With PET-OMAD-S (machine-learned potential), we obtain for rhombohedral ordered Sc0.8In0.2N (R-3m) (under uniaxial strain of -0.5% in the [11-20] direction) a strain-induced change in total energy of 0.309 meV atom⁻¹ and a tension-positive uniaxial stress of -1.758 GPa.
Calculations on trigonal ZnS (P3m1) (-1% (0001) biaxial strain) with DFT-PBEsol yield a volume per atom of 19.0 A^3/atom. Measurements on unstrained ZnS (8-layer polytype, P63mc) find a volume of 19.71 Å³/atom (diffraction).
Calculations on trigonal Ge5Si (P3m1) with DFT-r2SCAN yield a volume per atom of 22.3 A^3/atom.
With PET-OMAD-S (machine-learned potential), we obtain for orthorhombic PbGeSSe (Pmc2_1) (-0.5% (010) biaxial strain) a volume per atom of 23.6 A^3/atom.
Calculations on ZrWSi4 (P2) with DFT-PBEsol yield a volume per atom of 14.6 A^3/atom.
Calculations on orthorhombic MoTeO6 (Pmn2_1) (+2% biaxial strain parallel to (010), zero out-of-plane strain) with DFT-PBE (remark: doubtful) yield a density of states within about 0.4 eV of the Fermi energy of 0.207 states/eV per atom.
With PET-OMAD-S (machine-learned potential), we obtain for monoclinic Ge3Si2C (Cm) (+4.5% shear, axes [001] and [010]) a shearing stress (τ) of 1.831 GPa.
Calculations on monoclinic TaMoN2 (C2/m) (under uniaxial strain of -1.6% in the [010] direction) with PET-MAD-S 1.6 (machine-learned potential) yield a strain-induced change in total energy of 3.249 meV atom⁻¹ and a tension-positive uniaxial stress of -6.216 GPa.
Calculations on fluorite-type CoSi2 (Fm-3m) with DFT-r2SCAN (remark: without LO-TO splitting) yield an ω_max(Γ) of 348 cm^-1.
With DFT (LDA), we obtain for PbMnI4 (R-3m) (+0.5% biaxial strain in the (0001) plane) a largest single-site spin moment (m_max) of 4.770 Bohr magnetons.
With RPBE, we obtain for wurtzite BeTe (+1.5% (0001) biaxial strain) a volume per atom of 23.9 A^3/atom.
With DFT-PBE, we obtain for tetragonal Pb3ZrTi2O9 (P4mm) (+1.5% (001) biaxial strain) an electron effective mass of 0.93 m_e.